rev-vdW-DF2 gives trigonal WReS₃Te (P3m1, trigonal) a DOS near EF (about ±0.2 eV) of 0.365 states/eV per atom.
r2SCAN gives B1 chromium(III) nitride (remark: not the ground state) a DOS near EF (about ±0.2 eV) of 0.301 states/eV per atom, a Fermi-surface average of vF of 2.628 10⁵ m/s, a spin polarization P close to the Fermi level of 72.44 % and a largest local magnetic moment (spin contribution) of 2.487 Bohr magnetons. When it is measured, the ordered moment is 2.4 μB (for Cr, in the orthorhombic phase below the Néel point, by neutron diffraction).